GeRb<sub>2</sub>S<sub>4</sub>Zn (I-42m, #121) (lattice parameters set to Rb<sub>2</sub>ZnGeSe<sub>4</sub> values) was studied in LDA (remark: without LO-TO splitting), where its top zone-centre optical mode equals 370 cm^-1.
Within HSE06, the sodium gallium indium bromide NaGaIn<sub>2</sub>Br<sub>6</sub> (R-3, #148) (lattice parameters set to NaGaIn<sub>2</sub>Cl<sub>6</sub> values) is found to have a calculated E<sub>gap</sub> of 2.32 eV.
Within r2SCAN, In2Al3As5 (I-4m2) (at 4 GPa) (remark: without LO-TO splitting) is found to have a top zone-centre optical mode of 394 cm^-1.
CO2 (Pa-3) was studied in LDA (remark: without LO-TO splitting), where its top zone-centre optical mode equals 2410 cm^-1. As measured, CO2 (alpha-CO2 (cubic), Pa-3) has a highest zone-centre phonon of 2344 cm⁻¹ (film, 65 K, infrared transmission spectroscopy).
AsOYZn (P4/nmm, #129) was studied in PBEsol (remark: doubtful: two programs disagree under PBEsol), where its lattice thermal conductivity κ<sub>L</sub> along c at 300 K equals 2.877 W/(m K).
MgHgSiGeP4 (I-4) was studied in PET-MAD-S 1.6+D3(BJ) (machine-learned potential), where its elastic tensor component C<sub>44</sub> equals 48.56 GPa, its maximum zone-centre phonon frequency ω<sub>max</sub> of the modelled cell equals 465.0 cm^-1, its ΔE<sub>mix</sub> vs. I-4 MgHgSi<sub>2</sub>P<sub>4</sub> and I-4 MgHgGe<sub>2</sub>P<sub>4</sub> equals -0.960 meV per atom, its ν (Hill average) equals 0.291, its v<sub>L</sub> (polycrystal) equals 5.315 km s⁻¹ and its aggregate shear-wave velocity V<sub>S</sub> equals 2.883 km s⁻¹.
the calcium yttrium ruthenium silicide CaYRu<sub>2</sub>Si<sub>2</sub> (P4mm, #99) was studied in PBEsol+DMFT, where its maximum dynamically screened moment of a d shell in the paramagnetic state equals 0.036 μB, its instantaneous d-shell moment (maximum over sites) equals 1.407 μB and its quasiparticle mass renormalization equals 1.047.
intermetallic Ti<sub>2</sub>ZnAl (P4/mmm, #123) was studied in PBEsol, where its direction-averaged ρλ equals 9.928 10⁻¹⁶ Ω m², its in-plane ρ<sub>0</sub> × λ (⊥ c) equals 8.094 10⁻¹⁶ Ω m², its ρλ along the c-axis equals 18.16 10⁻¹⁶ Ω m², its ν (Hill average) equals 0.279, its v<sub>L</sub> (polycrystal) equals 6.331 km s⁻¹ and its aggregate shear-wave velocity V<sub>S</sub> equals 3.507 km s⁻¹.